First-principles data

| Compound | Space group | System | observed | Theory | Remark | Highest phonon wavenumber at q = 0 (without LO–TO splitting) [1/cm] |
|---|---|---|---|---|---|---|
| TaMoSe2Te2 | P3m1 | +1.6% biaxial strain in the (0001) plane | - | r2SCAN+rVV10 | without LO-TO splitting | 307 |
| IrPtGe | F-43m | - | - | DFT (PBEsol) | without LO-TO splitting | 246 |
| rock-salt TaC | Fm-3m, no. 225 | - | - | N12 | without LO-TO splitting | 593 |
| Al1 B2 N3 | Cm, no. 8 | uniaxially strained by -3% along [100] | - | rev-vdW-DF2 | without LO-TO splitting | 1294 |
| B2 NiAl | Pm-3m | - | - | HSE06 hybrid DFT | without LO-TO splitting | 292 |
| hexagonal MnCoGe | P63/mmc | -3% uniaxial strain along [11-20] | - | SevenNet-0 (machine-learned potential) | without LO-TO splitting | 277 |
| Cl5 Cs4 Tl1 | I4, no. 79 | uniaxially strained by +2.4% along [100] | - | DFT (PBEsol) | without LO-TO splitting | 124 |
| Hg3 Se1 Te2 | I-4m2, no. 119 | uniaxially strained by -1.5% along [100] | - | r2SCAN meta-GGA | without LO-TO splitting | 149 |
| K1 N2 Ta1 | I-42d, no. 122 | - | - | r2SCAN meta-GGA | without LO-TO splitting | 1045 |
| Ga1 N5 Sc2 Y2 | Immm, no. 71 | - | - | PET-OMAD-S (machine-learned potential) | without LO-TO splitting | 649 |
| Cs1 F6 Li1 Ni1 | P312, no. 149 | lattice parameters set to CsLiPdF6 values | - | SOGGA | without LO-TO splitting | 628 |
| Al5 Ga2 Sb7 | R3m, no. 160 | - | - | DFT (PBEsol) | without LO-TO splitting | 326 |
| Fe1 Ta5 | P4/mmm, no. 123 | - | - | PET-OMat-S (machine-learned potential) | without LO-TO splitting | 215 |
| BaVPO6 | P312 | - | - | r2SCAN meta-GGA | without LO-TO splitting | 786 |
| Ag3AuSn2 | P-3m1 | - | - | HSE06 hybrid DFT | without LO-TO splitting | 131 |
| MgCd2HgS4 | P3m1 | - | - | PET-MAD-S 1.6+D3(BJ) (machine-learned potential) | without LO-TO splitting | 364 |
| Ag1 Cs1 Mg1 Te2 | I-4m2, no. 119 | - | - | DFT (PBEsol) | without LO-TO splitting | 252 |
| monoclinic HfO2 | P2_1/c, no. 14 | uniaxially strained by +2% along [001] | unstrained HfO2 (P21/c): highest zone-centre phonon 773 cm⁻¹ (Raman scattering) | DFT (PBEsol) | without LO-TO splitting | 769 |
| Fe6 Ge1 Zn1 | P4/mmm, no. 123 | - | - | r2SCAN meta-GGA | without LO-TO splitting | 308 |
| Cd2 Hg2 Se1 Te3 | Pmm2, no. 25 | - | - | DFT (PBEsol) | without LO-TO splitting | 166 |
| H3 Na2 Rb1 | Immm, no. 71 | - | - | DFT (PBEsol) | without LO-TO splitting | 893 |
| Cr7 Ge1 | Pm-3, no. 200 | under biaxial strain of +0.5% in the (001) plane | - | r2SCAN meta-GGA | without LO-TO splitting | 327 |
| 1T-HfSe2 | P-3m1 | -1.6% uniaxial strain along [11-20] | - | rev-vdW-DF2 | without LO-TO splitting | 218 |
| Cd1 O2 Zn1 | P6_3/mmc, no. 194 | - | - | DFT (PBEsol) | without LO-TO splitting | 826 |